Relaxed structures from a DFT study of Te on Se's site in GeSe2 (I-42d)

They can include metastable forms and reference structures, such as a clean host or a free molecule. Learned potentials proposed many of the starting structures, and made any amorphous part.

A periodic cell (Ge16Se31Te), relaxed in r2SCAN+rVV10:
48
Lattice="-11.5864 0 0 0 -11.5864 0 -5.7932 -5.7932 9.6418" pbc="T T T"
Ge -0.005 -5.786 0.001
Te -9.954 -10.137 1.206
Se -4.361 -10.144 1.21
Se -7.237 -7.246 1.197
Se -1.456 -7.198 1.232
Se -10.139 -4.35 1.202
Se -4.365 -4.352 1.207
Se -1.443 -1.485 1.169
Se -7.241 -1.449 1.204
Ge -5.787 -8.675 2.41
Ge -11.586 -2.905 2.4
Ge -5.801 -2.9 2.415
Ge -11.598 -8.628 2.46
Se -10.138 -13.045 3.601
Se -4.345 -13.043 3.607
Se -13.04 -10.114 3.614
Se -4.336 -7.235 3.607
Se -13.04 -4.332 3.615
Se -7.248 -4.339 3.62
Se -7.226 -10.097 3.651
Se -10.161 -7.193 3.698
Ge -2.896 -14.477 4.821
Ge -8.703 -8.662 4.845
Ge -2.917 -8.698 4.817
Ge -8.7 -2.898 4.822
Se -13.047 -13.029 6.03
Se -7.254 -13.039 6.024
Se -4.356 -10.151 6.016
Se -10.133 -10.147 6.017
Se -13.04 -7.257 5.997
Se -7.255 -7.233 6.048
Se -10.142 -4.325 6.046
Se -4.333 -4.344 6.024
Ge -14.496 -11.584 7.23
Ge -8.692 -11.59 7.229
Ge -14.483 -5.821 7.202
Ge -8.704 -5.783 7.239
Se -15.941 -7.295 8.343
Se -13.019 -15.966 8.399
Se -7.223 -15.956 8.424
Se -15.937 -13.029 8.441
Se -10.144 -13.028 8.435
Se -13.044 -10.141 8.43
Se -7.248 -10.145 8.43
Se -10.135 -7.243 8.444
Ge -11.596 -11.583 9.63
Ge -5.787 -5.86 9.58
Ge -11.585 -5.805 9.64

A periodic cell (Ge16Se31Te, charge +2), relaxed in r2SCAN+rVV10 with forces of up to 0.10 eV/Å left:
48
Lattice="-11.5864 0 0 0 -11.5864 0 -5.7932 -5.7932 9.6418" pbc="T T T"
Ge -5.913 -11.438 0.07
Se -1.28 -7.444 1.143
Se -7.19 -1.562 1.113
Se -1.636 -1.477 1.098
Se -4.395 -10.089 1.241
Se -10.182 -4.293 1.212
Se -4.264 -4.336 1.175
Se -7.191 -7.156 1.262
Te -9.735 -10.908 1.561
Ge -11.782 -2.929 2.288
Ge -5.705 -2.919 2.382
Ge -11.42 -8.771 2.473
Ge -5.741 -8.572 2.475
Se -7.34 -4.243 3.5
Se -4.308 -13.047 3.616
Se -10.456 -12.887 3.601
Se -12.968 -10.14 3.648
Se -10.072 -7.223 3.611
Se -4.229 -7.182 3.635
Se -13.028 -4.389 3.638
Se -7.135 -10.023 3.742
Ge -8.654 -14.299 4.712
Ge -14.396 -8.644 4.835
Ge -2.917 -2.947 4.837
Ge -8.67 -8.618 4.912
Se -7.215 -12.907 5.935
Se -4.216 -10.21 5.946
Se -10.119 -4.176 5.908
Se -4.438 -4.347 5.992
Se -13 -13.219 6.117
Se -10.128 -10.086 6.069
Se -13.005 -7.146 6.083
Se -7.279 -7.147 6.108
Ge -14.385 -11.627 7.223
Ge -8.687 -11.568 7.236
Ge -14.652 -5.856 7.198
Ge -8.693 -5.589 7.196
Se -16.068 -7.459 8.185
Se -10.319 -6.948 8.29
Se -15.905 -13.025 8.402
Se -10.103 -13.05 8.422
Se -12.986 -10.164 8.43
Se -7.139 -15.893 8.484
Se -7.231 -10.18 8.476
Se -13.586 -15.921 8.815
Ge -5.857 -6.046 9.489
Ge -17.34 -11.615 9.635
Ge -11.516 -11.579 9.633

A periodic cell (Ge16Se31Te, charge -2), relaxed in r2SCAN+rVV10 with forces of up to 0.12 eV/Å left:
48
Lattice="-11.5864 0 0 0 -11.5864 0 -5.7932 -5.7932 9.6418" pbc="T T T"
Ge -11.59 -11.633 0.283
Ge -5.778 -5.775 0.398
Te -9.641 -9.846 1.039
Se -7.588 -7.607 1.08
Se -4.065 -3.992 1.073
Se -1.679 -1.747 1.056
Se -4.442 -10.154 1.235
Se -1.353 -7.212 1.237
Se -10.199 -4.357 1.234
Se -7.159 -1.443 1.242
Ge -6.001 -8.754 2.387
Ge -11.392 -8.587 2.426
Ge -11.735 -2.941 2.388
Ge -5.607 -2.845 2.394
Se -12.947 -10.11 3.434
Se -4.407 -7.271 3.407
Se -7.154 -4.353 3.445
Se -10.165 -13.066 3.472
Se -4.368 -13 3.82
Se -13.005 -4.369 3.796
Se -7.172 -10.168 3.891
Se -10.161 -7.18 3.886
Ge -2.897 -8.698 4.613
Ge -8.65 -2.914 4.655
Ge -14.469 -14.476 4.933
Ge -8.685 -8.688 4.968
Se -7.301 -13.035 5.919
Se -4.248 -10.141 5.919
Se -13.115 -7.229 5.857
Se -10.049 -4.304 5.964
Se -12.986 -13.041 6.106
Se -10.164 -10.134 6.127
Se -7.205 -7.236 6.119
Se -4.369 -4.321 6.11
Ge -14.58 -5.921 7.212
Ge -8.776 -11.699 7.269
Ge -14.357 -11.46 7.25
Ge -8.606 -5.69 7.259
Se -12.975 -16.072 8.248
Se -15.912 -12.928 8.303
Se -7.238 -10.218 8.324
Se -10.092 -7.188 8.353
Se -7.199 -15.938 8.547
Se -12.955 -10.116 8.532
Se -15.955 -7.293 8.496
Se -10.15 -13.022 8.597
Ge -5.78 -11.575 9.596
Ge -11.569 -5.827 9.602

A periodic cell (Ge16Se31Te, charge -1, atomic moments summing to 0.6 μB), relaxed in r2SCAN+rVV10:
48
Lattice="-11.5864 0 0 0 -11.5864 0 -5.7932 -5.7932 9.6418" pbc="T T T"
Ge -5.797 -5.804 0.147
Ge -11.539 -0.056 0.074
Te -9.782 -9.959 1.097
Se -7.407 -7.431 1.142
Se -4.25 -4.171 1.136
Se -1.519 -1.59 1.135
Se -4.399 -10.159 1.226
Se -10.145 -4.358 1.237
Se -7.217 -1.438 1.241
Se -1.399 -7.194 1.251
Ge -5.89 -8.719 2.405
Ge -11.497 -8.62 2.442
Ge -11.628 -2.913 2.405
Ge -5.733 -2.881 2.416
Se -13 -10.128 3.517
Se -4.362 -7.254 3.501
Se -10.128 -13.054 3.563
Se -7.21 -4.355 3.565
Se -4.356 -13.023 3.701
Se -13.011 -4.338 3.699
Se -7.172 -10.139 3.807
Se -10.162 -7.206 3.809
Ge -2.889 -8.695 4.702
Ge -8.664 -2.907 4.771
Ge -14.472 -14.47 4.867
Ge -8.684 -8.684 4.918
Se -13.047 -7.241 5.902
Se -7.248 -13.035 5.98
Se -4.298 -10.124 5.959
Se -10.103 -4.305 6.03
Se -13.02 -13.03 6.067
Se -10.136 -10.152 6.083
Se -7.224 -7.236 6.093
Se -4.334 -4.336 6.061
Ge -14.431 -11.509 7.227
Ge -14.503 -5.874 7.185
Ge -8.712 -11.648 7.257
Ge -8.656 -5.743 7.254
Se -12.982 -16.025 8.325
Se -15.933 -12.958 8.354
Se -7.239 -10.178 8.402
Se -15.925 -7.302 8.391
Se -10.105 -7.223 8.416
Se -7.201 -15.957 8.486
Se -10.131 -13.042 8.507
Se -12.995 -10.126 8.47
Ge -17.366 -11.569 9.64
Ge -11.578 -5.828 9.634

A periodic cell (Ge16Se31Te, charge +1, atomic moments summing to 0.6 μB), relaxed in r2SCAN+rVV10:
48
Lattice="-11.5864 0 0 0 -11.5864 0 -5.7932 -5.7932 9.6418" pbc="T T T"
Ge -5.812 -11.586 0.028
Se -4.359 -10.148 1.215
Se -7.227 -7.245 1.201
Se -1.444 -7.242 1.163
Se -10.15 -4.338 1.188
Se -4.361 -4.349 1.214
Se -7.238 -1.477 1.212
Se -1.478 -1.453 1.178
Te -9.914 -10.258 1.25
Ge -5.787 -8.68 2.414
Ge -11.575 -8.589 2.442
Ge -11.622 -2.913 2.372
Ge -5.795 -2.911 2.436
Se -10.223 -13.038 3.635
Se -4.335 -13.045 3.614
Se -12.999 -10.119 3.571
Se -4.334 -7.255 3.62
Se -13.036 -4.35 3.608
Se -7.279 -4.338 3.612
Se -7.243 -10.097 3.652
Se -10.139 -7.167 3.671
Ge -8.712 -14.467 4.814
Ge -14.463 -8.706 4.798
Ge -8.715 -8.652 4.848
Ge -14.477 -2.907 4.818
Se -13.024 -13.07 6.037
Se -7.262 -13.035 6.011
Se -4.308 -10.186 5.979
Se -10.148 -10.144 6.005
Se -13.026 -7.256 6.007
Se -7.267 -7.225 6.044
Se -4.346 -4.35 6.012
Se -10.167 -4.329 6.028
Ge -14.459 -11.611 7.227
Ge -8.696 -11.576 7.216
Ge -14.516 -5.849 7.182
Ge -8.713 -5.766 7.229
Se -15.956 -7.343 8.317
Se -7.225 -15.936 8.417
Se -15.971 -13.033 8.403
Se -10.125 -13.018 8.44
Se -13.049 -10.15 8.443
Se -7.24 -10.131 8.399
Se -10.168 -7.208 8.429
Se -13.112 -15.967 8.457
Ge -5.821 -5.907 9.522
Ge -11.585 -11.581 9.636
Ge -5.803 -11.564 9.616

A periodic cell (Ge32Se63Te), relaxed in r2SCAN+rVV10:
96
Lattice="0 -11.5864 -9.6418 -11.5864 0 -9.6418 11.5864 0 -9.6418" pbc="T T T"
Ge 0 -8.621 -26.455
Se -1.447 -10.096 -25.295
Se -4.347 -10.143 -22.882
Se 1.471 -10.135 -22.901
Se -1.479 -7.246 -22.893
Se -7.205 -10.181 -20.545
Se 4.346 -10.15 -20.486
Se -1.452 -10.148 -20.487
Se -4.35 -7.232 -20.491
Se 1.451 -7.227 -20.495
Se -1.454 -4.356 -20.483
Ge 0.002 -5.794 -19.287
Te -9.964 -10.137 -18.082
Se -4.356 -10.135 -18.079
Se 1.435 -10.137 -18.082
Se 7.236 -10.135 -18.083
Se -7.229 -7.24 -18.069
Se -1.432 -7.241 -18.079
Se 4.362 -7.24 -18.081
Se 1.437 -4.353 -18.075
Se -4.358 -4.349 -18.087
Se -1.437 -1.48 -18.101
Ge -5.779 -8.676 -16.865
Ge 0.002 -8.69 -16.871
Ge 5.797 -8.689 -16.875
Ge -5.789 -2.9 -16.877
Ge -0.004 -2.908 -16.872
Ge 5.791 -2.898 -16.872
Se -1.45 -10.127 -15.67
Se 4.347 -10.129 -15.678
Se 1.449 -7.253 -15.666
Se -4.324 -7.236 -15.675
Se 7.227 -7.248 -15.655
Se -7.238 -4.347 -15.687
Se -1.447 -4.347 -15.666
Se 4.345 -4.336 -15.67
Se -4.332 -1.466 -15.679
Se 1.438 -1.468 -15.659
Se -7.209 -10.092 -15.614
Se -10.146 -7.189 -15.58
Ge -2.891 -8.684 -14.462
Ge 2.905 -8.69 -14.47
Ge -8.68 -2.91 -14.477
Ge -2.889 -2.902 -14.467
Ge 2.894 -2.901 -14.463
Ge -8.683 -8.653 -14.43
Ge 8.668 -8.694 -14.45
Se -4.344 -10.123 -13.268
Se 1.474 -10.139 -13.259
Se 4.33 -7.238 -13.256
Se -10.114 -4.343 -13.256
Se -4.33 -4.343 -13.257
Se 1.46 -4.342 -13.256
Se 7.25 -4.342 -13.257
Se -7.232 -1.455 -13.301
Se -1.459 -1.437 -13.272
Se 4.33 -1.448 -13.265
Se -7.233 -7.231 -13.223
Se -1.455 -7.245 -13.249
Ge -2.916 -11.58 -12.065
Ge -2.891 -5.79 -12.051
Ge 2.893 -5.787 -12.052
Ge -2.896 -0.002 -12.051
Ge 2.9 -0.001 -12.05
Ge -8.68 -5.781 -12.037
Ge 8.685 -5.79 -12.048
Se -1.443 -10.179 -10.864
Se 1.441 -7.22 -10.853
Se -1.447 -4.344 -10.854
Se -10.136 -1.498 -10.934
Se 1.447 -1.438 -10.852
Se 7.233 -1.44 -10.858
Se -4.338 -7.227 -10.846
Se 4.343 -4.352 -10.846
Se -7.239 -4.343 -10.829
Se -4.324 -1.453 -10.839
Ge -5.788 -5.791 -9.641
Ge -0.004 -5.781 -9.643
Ge 5.79 -5.794 -9.646
Ge -5.776 -0.011 -9.649
Ge 0 0 -9.645
Ge 5.799 0 -9.643
Se -1.441 -7.202 -8.412
Se -4.353 -4.341 -8.435
Se 1.436 -4.332 -8.445
Se -7.228 -1.44 -8.439
Se -1.434 -1.444 -8.433
Se 4.362 -1.446 -8.435
Ge 0 -2.895 -7.227
Se -1.456 -4.333 -6.032
Se -4.351 -1.457 -6.028
Se 1.452 -1.463 -6.022
Ge -2.903 -2.896 -4.827
Se -1.477 -1.44 -3.628
Ge 2.909 -0.032 -2.446
Ge 0.005 -0.069 -0.063

A periodic cell (Ge32Se63Te, charge -2), relaxed in r2SCAN+rVV10:
96
Lattice="0 -11.5864 -9.6418 -11.5864 0 -9.6418 11.5864 0 -9.6418" pbc="T T T"
Se -1.33 -10.133 -25.444
Ge -2.791 -8.743 -24.181
Ge 2.895 -8.684 -23.999
Se -4.271 -10.14 -22.952
Se -1.45 -7.228 -22.969
Se 1.435 -10.122 -22.8
Ge 2.913 -5.782 -21.669
Se -7.186 -10.275 -20.699
Se -1.435 -4.417 -20.633
Se 4.341 -10.156 -20.492
Se 1.458 -7.228 -20.484
Se -1.473 -10.15 -20.436
Se -4.382 -7.197 -20.416
Ge 5.832 -11.58 -19.319
Ge -0.034 -5.795 -19.322
Ge 5.799 -5.8 -19.27
Ge -0.014 -0.056 -19.071
Ge -5.784 -5.804 -18.895
Te -9.665 -9.884 -18.293
Se -4.07 -3.998 -18.271
Se -1.673 -1.732 -18.263
Se -7.612 -7.652 -18.219
Se -4.481 -10.161 -18.053
Se 1.422 -10.129 -18.057
Se 7.282 -10.126 -18.129
Se 4.368 -7.256 -18.068
Se -1.474 -7.239 -18.112
Se 1.349 -4.358 -18.061
Ge -6.035 -8.76 -16.899
Ge -0.023 -8.657 -16.885
Ge 5.824 -8.721 -16.897
Ge -11.387 -8.624 -16.868
Ge -5.591 -2.865 -16.927
Ge -0.167 -2.924 -16.916
Se -4.493 -7.231 -15.861
Se -7.118 -4.382 -15.842
Se 1.35 -1.439 -15.8
Se -1.518 -10.07 -15.711
Se 4.344 -10.127 -15.692
Se 7.302 -7.305 -15.709
Se 1.448 -7.244 -15.676
Se 4.288 -4.292 -15.709
Se -1.428 -4.368 -15.525
Se -4.364 -1.414 -15.508
Se -7.2 -10.188 -15.408
Se -10.163 -7.182 -15.432
Ge -3.035 -8.625 -14.578
Ge -8.569 -2.982 -14.577
Ge 2.903 -8.685 -14.465
Ge 2.795 -2.853 -14.539
Ge 8.68 -2.916 -14.462
Ge -2.893 -2.892 -14.407
Se 1.459 -10.161 -13.299
Se -4.364 -10.126 -13.329
Se -1.553 -7.245 -13.337
Se 4.343 -7.232 -13.271
Se 7.228 -4.36 -13.277
Se -10.044 -4.347 -13.317
Se 1.45 -4.345 -13.311
Se -7.227 -1.484 -13.345
Se 4.268 -1.468 -13.295
Se -7.224 -7.256 -13.159
Se -4.357 -4.332 -13.21
Se -1.428 -1.466 -13.198
Ge -2.855 -11.507 -12.101
Ge 8.614 -5.884 -12.066
Ge 2.977 -5.691 -12.057
Ge -2.913 -5.795 -12.049
Ge -2.88 0 -12.048
Ge 2.885 -0.018 -12.028
Se 1.403 -7.151 -11.028
Se 7.226 -1.381 -10.99
Se -10.202 -1.49 -10.882
Se -4.318 -1.464 -10.863
Se -1.418 -10.191 -10.823
Se -4.326 -7.24 -10.814
Se 4.412 -4.38 -10.785
Se -7.245 -4.345 -10.8
Se -1.471 -4.35 -10.849
Se 1.463 -1.455 -10.794
Ge 0.021 -5.784 -9.685
Ge -5.807 -0.044 -9.69
Ge 0 -0.004 -9.621
Se 1.473 -4.352 -8.48
Se -7.266 -1.458 -8.471
Se -1.339 -7.219 -8.397
Se -4.355 -4.354 -8.419
Se -1.423 -1.466 -8.413
Se 4.458 -1.421 -8.403
Ge -5.812 -2.886 -7.254
Ge 0.021 -2.942 -7.246
Se 1.508 -1.53 -6.066
Se -1.447 -4.351 -6.03
Se -4.349 -1.471 -6.043
Se -1.462 -1.438 -3.663
Ge 2.827 -0.134 -2.475

A periodic cell (Ge32Se63Te, charge -1, atomic moments summing to 0.6 μB), relaxed in r2SCAN+rVV10:
96
Lattice="0 -11.5864 -9.6418 -11.5864 0 -9.6418 11.5864 0 -9.6418" pbc="T T T"
Se -1.399 -10.108 -25.36
Ge -2.859 -8.711 -24.122
Ge 2.899 -8.668 -24.031
Se -4.316 -10.133 -22.906
Se -1.456 -7.239 -22.914
Se 1.452 -10.132 -22.85
Ge -2.934 -5.837 -21.686
Ge 2.906 -5.777 -21.666
Se -7.192 -10.21 -20.594
Se -1.465 -10.152 -20.459
Se 4.339 -10.155 -20.474
Se -4.373 -7.234 -20.467
Se 1.45 -7.223 -20.479
Se -1.458 -4.386 -20.522
Ge 5.808 -11.583 -19.28
Ge -0.019 -5.8 -19.282
Ge 0.012 -0.052 -19.216
Ge -5.814 -5.811 -19.145
Te -9.806 -9.978 -18.186
Se -4.249 -4.196 -18.156
Se -1.537 -1.607 -18.162
Se 1.43 -10.143 -18.065
Se 7.249 -10.126 -18.087
Se -7.392 -7.442 -18.135
Se -1.454 -7.254 -18.08
Se 4.365 -7.234 -18.065
Se 1.408 -4.369 -18.054
Se -4.393 -10.157 -18.05
Ge -5.882 -8.721 -16.867
Ge -0.009 -8.689 -16.867
Ge 5.804 -8.693 -16.871
Ge -5.721 -2.883 -16.886
Ge -0.063 -2.917 -16.882
Ge -11.5 -8.616 -16.839
Se -1.472 -10.112 -15.666
Se 4.345 -10.12 -15.668
Se 1.445 -7.256 -15.662
Se 7.252 -7.268 -15.657
Se -4.388 -7.242 -15.744
Se -7.203 -4.363 -15.746
Se 4.324 -4.31 -15.677
Se 1.411 -1.442 -15.729
Se -1.422 -4.355 -15.579
Se -4.364 -1.439 -15.584
Se -7.187 -10.138 -15.487
Se -10.167 -7.185 -15.488
Ge -2.952 -8.668 -14.498
Ge 2.902 -8.684 -14.45
Ge -8.642 -2.939 -14.509
Ge 2.855 -2.866 -14.496
Ge -2.893 -2.895 -14.442
Ge 8.683 -2.908 -14.445
Se -4.358 -10.138 -13.29
Se 1.469 -10.143 -13.252
Se -1.493 -7.251 -13.28
Se -10.095 -4.335 -13.261
Se 1.445 -4.333 -13.297
Se -7.226 -1.459 -13.33
Se 4.309 -1.457 -13.263
Se -7.231 -7.238 -13.186
Se 4.335 -7.231 -13.248
Se -4.343 -4.339 -13.241
Se 7.237 -4.345 -13.24
Se -1.447 -1.445 -13.243
Ge -2.887 -11.55 -12.063
Ge -2.9 -5.791 -12.052
Ge 2.914 -5.736 -12.062
Ge -8.701 -0.071 -12.089
Ge -2.893 -0.001 -12.049
Ge 2.891 -0.009 -12.033
Se 1.426 -7.185 -10.918
Se -1.457 -4.343 -10.856
Se -10.158 -1.487 -10.906
Se 7.232 -1.415 -10.89
Se -1.425 -10.179 -10.841
Se -4.331 -7.226 -10.825
Se 4.356 -4.358 -10.824
Se -7.246 -4.338 -10.806
Se -4.32 -1.457 -10.841
Se 1.451 -1.447 -10.82
Ge 0.003 -5.775 -9.653
Ge -5.782 -0.02 -9.655
Ge -5.786 -5.786 -9.629
Ge -0.005 -0.007 -9.628
Se 1.448 -4.332 -8.452
Se -1.406 -7.191 -8.393
Se -4.351 -4.338 -8.422
Se -1.441 -1.452 -8.418
Se -7.24 -1.444 -8.446
Se 4.386 -1.423 -8.401
Ge -5.799 -2.886 -7.231
Ge 0 -2.912 -7.228
Se -1.456 -4.341 -6.02
Se -4.346 -1.464 -6.017
Se 1.463 -1.491 -6.027
Se -1.468 -1.45 -3.616

A periodic cell (Ge32Se63Te, charge +1, atomic moments summing to 0.6 μB), relaxed in r2SCAN+rVV10:
96
Lattice="0 -11.5864 -9.6418 -11.5864 0 -9.6418 11.5864 0 -9.6418" pbc="T T T"
Se -1.428 -10.104 -25.298
Ge 2.897 -8.644 -24.054
Se -4.354 -10.158 -22.912
Se 1.456 -10.123 -22.894
Se -1.469 -7.255 -22.886
Ge 2.889 -11.581 -21.687
Se -7.309 -10.178 -20.483
Se -1.472 -10.149 -20.483
Se 4.34 -10.143 -20.489
Se -4.355 -7.24 -20.499
Se 1.45 -7.222 -20.485
Se -1.456 -4.358 -20.501
Ge -0.01 -5.792 -19.288
Se -4.367 -10.137 -18.081
Se 1.431 -10.138 -18.086
Se 7.234 -10.139 -18.092
Se -7.233 -7.24 -18.081
Se -1.444 -7.236 -18.077
Se 4.356 -7.236 -18.075
Se -4.358 -4.351 -18.097
Se 1.431 -4.335 -18.085
Se -1.476 -1.457 -18.093
Te -9.924 -10.233 -18.029
Ge -5.79 -8.677 -16.871
Ge -0.006 -8.691 -16.878
Ge 5.793 -8.696 -16.882
Ge -0.035 -2.915 -16.893
Ge 5.791 -2.903 -16.869
Ge -11.582 -8.599 -16.795
Se -1.463 -10.126 -15.676
Se 4.344 -10.14 -15.684
Se 1.44 -7.255 -15.665
Se 7.239 -7.258 -15.673
Se -4.35 -7.24 -15.667
Se -7.235 -4.351 -15.692
Se -1.459 -4.343 -15.661
Se 4.307 -4.328 -15.691
Se -4.337 -1.462 -15.694
Se -7.248 -10.094 -15.635
Se -10.133 -7.169 -15.589
Se 1.363 -1.454 -15.631
Ge -2.897 -8.681 -14.466
Ge 2.899 -8.699 -14.482
Ge 8.673 -8.689 -14.451
Ge -2.913 -2.9 -14.465
Ge 2.894 -2.884 -14.464
Ge 8.677 -2.909 -14.473
Se 1.451 -10.145 -13.278
Se 4.335 -7.255 -13.264
Se -1.461 -7.23 -13.261
Se -10.116 -4.352 -13.265
Se 7.239 -4.351 -13.263
Se -4.354 -4.342 -13.254
Se 1.456 -4.346 -13.261
Se -7.228 -1.463 -13.304
Se -1.476 -1.454 -13.254
Se 4.327 -1.435 -13.267
Se -4.348 -10.109 -13.248
Se -7.226 -7.226 -13.219
Ge -2.907 -5.788 -12.054
Ge 2.903 -5.804 -12.062
Ge 8.678 -5.796 -12.056
Ge -8.681 -5.778 -12.032
Ge -2.911 -0.002 -12.048
Se -10.146 -1.538 -10.966
Se -1.428 -10.181 -10.876
Se 1.395 -7.236 -10.884
Se -1.461 -4.344 -10.851
Se -4.377 -1.437 -10.853
Se 1.43 -1.438 -10.864
Se 7.233 -1.439 -10.867
Se -4.335 -7.231 -10.835
Se 4.323 -4.362 -10.841
Se -7.237 -4.338 -10.829
Ge 11.567 -0.126 -9.75
Ge 5.793 -5.796 -9.656
Ge 5.792 0 -9.652
Ge -5.791 -5.791 -9.638
Ge -0.015 -5.777 -9.645
Ge -5.807 -0.002 -9.632
Ge -0.01 0.001 -9.646
Se -1.441 -7.258 -8.452
Se 4.355 -1.453 -8.451
Se -4.356 -4.343 -8.431
Se 1.435 -4.349 -8.443
Se -7.243 -1.456 -8.432
Se -1.446 -1.448 -8.439
Ge -0.01 -2.901 -7.238
Ge 5.793 -2.903 -7.249
Se -1.454 -4.342 -6.032
Se -4.36 -1.46 -6.022
Se 1.448 -1.472 -6.037
Ge 2.903 -2.916 -4.848
Se -1.472 -1.444 -3.648
Ge 2.882 -0.05 -2.478
Ge -2.915 -0.007 -2.441

A periodic cell (Ge16Se31Te, charge -2), relaxed in r2SCAN+rVV10:
48
Lattice="-11.5864 0 0 0 -11.5864 0 -5.7932 -5.7932 9.6418" pbc="T T T"
Ge -5.726 -5.613 0.013
Ge -5.864 -0.211 0.019
Se -4.381 -10.233 1.087
Se -7.188 -7.189 1.096
Se -10.131 -4.419 1.073
Se -1.37 -1.408 1.058
Te -9.86 -10.158 1.434
Se -1.456 -7.187 1.43
Se -4.314 -4.366 1.447
Se -7.298 -1.43 1.456
Ge -5.758 -8.683 2.307
Ge -11.556 -2.913 2.282
Ge -11.546 -8.622 2.581
Ge -5.802 -2.9 2.563
Se -13.013 -4.293 3.525
Se -10.148 -13.127 3.605
Se -4.312 -7.297 3.561
Se -4.338 -13.007 3.708
Se -13.009 -10.142 3.678
Se -7.14 -10.04 3.654
Se -7.234 -4.386 3.734
Se -10.119 -7.157 3.799
Ge -14.357 -14.398 4.838
Ge -2.967 -8.783 4.855
Ge -8.565 -8.563 4.921
Ge -8.788 -3.009 4.899
Se -7.311 -13.049 5.949
Se -10.027 -10.152 5.93
Se -13.073 -7.256 5.912
Se -4.222 -4.358 5.913
Se -13.024 -13.006 6.146
Se -4.315 -10.203 6.122
Se -7.258 -7.175 6.235
Se -10.147 -4.378 6.193
Ge -8.671 -11.592 7.226
Ge -14.455 -5.823 7.184
Ge -14.464 -11.591 7.568
Ge -8.718 -5.768 7.68
Se -6.902 -15.638 8.346
Se -16.226 -13.287 8.329
Se -13.002 -16.038 8.444
Se -12.725 -9.869 8.356
Se -10.471 -7.56 8.395
Se -15.909 -7.207 8.41
Se -10.105 -12.957 8.513
Se -7.232 -10.207 8.479
Ge -17.288 -17.227 9.585
Ge -5.829 -11.75 9.637

A periodic cell (Ge16Se31Te, charge -2), relaxed in r2SCAN+rVV10 with forces of up to 0.10 eV/Å left:
48
Lattice="-11.5864 0 0 0 -11.5864 0 -5.7932 -5.7932 9.6418" pbc="T T T"
Ge -11.59 -5.81 0.237
Ge -5.806 -11.629 0.444
Se -4.037 -9.774 1.069
Se -1.661 -7.483 1.099
Se -9.91 -4.123 1.082
Se -7.625 -1.891 1.061
Te -10.004 -10.198 1.235
Se -7.18 -7.271 1.217
Se -4.479 -4.403 1.229
Se -1.373 -1.507 1.196
Ge -11.73 -8.715 2.435
Ge -5.582 -8.625 2.366
Ge -6.06 -3.019 2.374
Ge -11.445 -2.9 2.386
Se -4.452 -13.129 3.417
Se -12.994 -4.388 3.441
Se -7.103 -10.126 3.475
Se -10.179 -7.249 3.55
Se -10.184 -13.086 3.819
Se -13.033 -10.177 3.775
Se -4.368 -7.196 3.812
Se -7.248 -4.462 3.84
Ge -2.927 -2.95 4.622
Ge -8.648 -8.713 4.672
Ge -14.497 -8.71 4.91
Ge -8.716 -2.978 4.953
Se -13.131 -13.063 5.851
Se -10.047 -10.165 5.912
Se -7.323 -7.271 5.97
Se -4.257 -4.387 5.958
Se -7.225 -13.093 6.081
Se -4.396 -10.168 6.056
Se -12.991 -7.301 6.077
Se -10.199 -4.374 6.163
Ge -14.581 -11.716 7.187
Ge -8.62 -11.547 7.226
Ge -14.374 -5.763 7.243
Ge -8.813 -5.936 7.307
Se -15.926 -7.273 8.243
Se -7.227 -16.068 8.326
Se -10.136 -13.002 8.328
Se -13.049 -10.269 8.279
Se -12.954 -16.001 8.508
Se -15.971 -13.064 8.498
Se -7.233 -10.165 8.51
Se -10.169 -7.283 8.623
Ge -5.775 -5.9 9.536
Ge -11.614 -11.631 9.575

A periodic cell (Ge16Se31Te, charge -2), relaxed in r2SCAN+rVV10 with forces of up to 0.10 eV/Å left:
48
Lattice="-11.5864 0 0 0 -11.5864 0 -5.7932 -5.7932 9.6418" pbc="T T T"
Ge -11.479 -5.685 0.035
Te -10.03 -10.141 1.052
Se -1.378 -7.206 1.109
Se -4.45 -4.376 1.102
Se -7.18 -1.466 1.055
Se -4.365 -10.129 1.296
Se -7.274 -7.285 1.286
Se -1.468 -1.539 1.275
Se -10.142 -4.319 1.357
Ge -11.593 -8.635 2.407
Ge -5.819 -2.903 2.356
Ge -5.806 -8.686 2.69
Ge -11.607 -2.891 2.789
Se -9.789 -12.707 3.482
Se -4.071 -6.986 3.464
Se -13.42 -4.652 3.476
Se -4.373 -13.124 3.621
Se -7.515 -10.376 3.553
Se -13.031 -10.052 3.624
Se -10.164 -7.283 3.717
Se -7.246 -4.25 3.654
Ge -8.651 -14.275 4.803
Ge -8.753 -8.841 4.832
Ge -2.878 -8.541 4.775
Ge -2.985 -3.097 4.777
Se -13.066 -13.129 5.822
Se -4.351 -10.11 5.839
Se -7.259 -7.302 5.875
Se -10.135 -4.262 5.87
Se -7.203 -13.056 6.24
Se -10.174 -10.119 6.227
Se -13.009 -7.285 6.163
Se -4.408 -4.323 6.223
Ge -14.491 -11.613 7.025
Ge -8.71 -5.787 7.046
Ge -14.501 -5.835 7.28
Ge -8.686 -11.586 7.351
Se -15.953 -12.953 8.302
Se -13.065 -10.239 8.326
Se -10.148 -7.193 8.289
Se -13.021 -15.955 8.435
Se -7.256 -16.048 8.351
Se -15.938 -7.347 8.411
Se -10.142 -13.078 8.5
Se -7.267 -10.105 8.541
Ge -11.488 -17.329 9.629
Ge -11.698 -11.686 9.638
Ge -5.899 -5.974 9.603
